Computed values

Q: What does DFT-PBEsol give for Al₄Y (Imma)?
A: The volume is 18.6 Å³ per atom.

Task: estimate the DFT-PBEsol result for Hf₃Mo₂N₆W (P6̄2m).
Answer: energy of formation -1.03 eV per atom

Q: What does DFT (LDA) give for CdK₄P₂ (R3̄m) (remark: doubtful: it includes the strain energy of another functional's geometry)?
A: The energy of formation is -0.36 eV per atom.

Q: What does WC give for CuO₂Sn (Pm)?
A: The density of states within about 0.4 eV of the Fermi level is 0.387 states/eV per atom.

Task: estimate the PBE+D3(BJ) result for Si substituting for As in As (Cmce) (1 in 24).
Answer: lattice constant a 3.709 Å, lattice constant b 10.90 Å, lattice constant c 4.244 Å, mean distance from the doped site to its 3 nearest neighbours 2.435 Å and change in volume per atom -1.373 %

Task: estimate the revPBE result for MoNbW₂(010) (Cmm2) (4.5 Å thick film).
Answer: density of states within about 0.2 eV of the Fermi level 0.862 states/eV per atom

Q: What does DFT-r2SCAN give for ordered PtGe₀.₅Si₀.₅ (Pmc2₁) (remark: doubtful: it includes the strain energy of another functional's geometry)?
A: The energy of formation is -0.56 eV per atom.

Q: What does RPBE give for the (110) surface of zinc-blende ZnS (F-43m) (13.3 Å film)?
A: The ionization potential is 5.96 eV.
In the lab, it shows an ionisation energy of 7.5 eV ((110) face, photoemission).